Calculated properties

compound  symmetry  system  functional  result  measured
tin platinum sulfide SnPtS$_{4}$  P2/m  -0.75% biaxial strain in the (001) plane  MACE-MPA-0+D3(BJ) (machine-learned potential)  volume 20 Å³/atom  -
zirconium tantalum silicide ZrTaSi$_{2}$  R-3m  -  DFT (PBE)  lowest ω$_{opt}$(Γ) (< 0 if imaginary) 136.5 cm-1  -
HZO  Pmn2$_{1}$  at 20 GPa  SCAN  volume 11 Å³/atom  -
Pt$_{2}$Ni$_{2}$GeSi$_{3}$  Pm  +2% biaxial strain in the (010) plane, other dimensions held  DFT (LDA)  density of states within about 0.2 eV of the Fermi energy 0.365 states/eV per atom  -
zinc-blende SiGe  F-43m  -1% biaxial strain in the (001) plane  DFT (PBE)  strain-induced change in total energy 2.013 meV per atom; mean biaxial stress (tension positive) -1.486 GPa  -
MgSiAs$_{2}$O$_{8}$  Amm2  -2% uniaxial strain along [010]  mBJ  electron effective mass 0.51 m0  -
diamond (carbon)  -  -  DFT (r2SCAN)  average high-frequency dielectric constant 5.779; orientationally averaged refractive index in the long-wavelength limit 2.404; extraordinary minus ordinary refractive index 0.000  electronic permittivity = 5.7, refractive index = 2.4173 (diamond, 298 K, type I); C (graphite, P63/mmc): size of the birefringence = 0.5 (single crystal)
nickel hafnium zirconium silicide Ni$_{4}$HfZrSi$_{4}$  Cmmm  -  DFT (PBE)  density of states within about 0.2 eV of the Fermi energy 0.539 states/eV per atom  -